Simulation summary

SrAl2Te4 in P4/nbm, -2% biaxial strain in the (110) plane
functional: DFT (r2SCAN)
volume: 32.9 Å³ per atom

Pd3In in Pm-3m, +1% uniaxial strain along [001]
functional: DFT (r2SCAN)
volume: 16.0 Å³ per atom

Mg2Zn5STe6 in R3m
functional: DFT (LDA)
volume: 27.0 Å³ per atom

PdNiGa2 in P4/mmm
functional: DFT-PBEsol
volume: 13.1 Å³ per atom

InGa2AlO6 in R-3, at 5 GPa
functional: MS-B86bl
volume: 10.5 Å³ per atom

L12 VPd3
functional: PET-OMat-S (machine-learned potential)
volume: 14.8 Å³ per atom
experiment: VPd3 (I4/mmm): volume 14.34 Å³/atom (diffraction)

LaSbAs in P-6m2
functional: DFT-PBEsol
volume: 26.6 Å³ per atom

InSn2Te3 in P-3m1
functional: DFT (r2SCAN)
volume: 31.5 Å³ per atom

CsCl-type LaIn in Pm-3m
functional: SCAN
volume: 30.9 Å³ per atom

C15 Laves phase BaPd2
functional: DFT-PBEsol
volume: 20.6 Å³ per atom

Ca4N2HBr in R-3m
functional: r²SCAN+SOC
volume: 18.1 Å³ per atom

Cd4MgTe5 in R-3m
functional: DFT (r2SCAN)
volume: 27.8 Å³ per atom

Al2SeS in Pmn21
functional: DFT-PBEsol
volume: 24.3 Å³ per atom

NSe in C2/c
functional: rev-vdW-DF2
volume: 18.6 Å³ per atom

AlAsO4 in I-4
functional: DFT (r2SCAN)
volume: 16.4 Å³ per atom
experiment: AlAsO4 (P3121): volume 13.68 Å³/atom (diffraction)

Mn3CdN in Pm-3m
functional: DFT (r2SCAN)
remark: not the ground state
volume: 13.3 Å³ per atom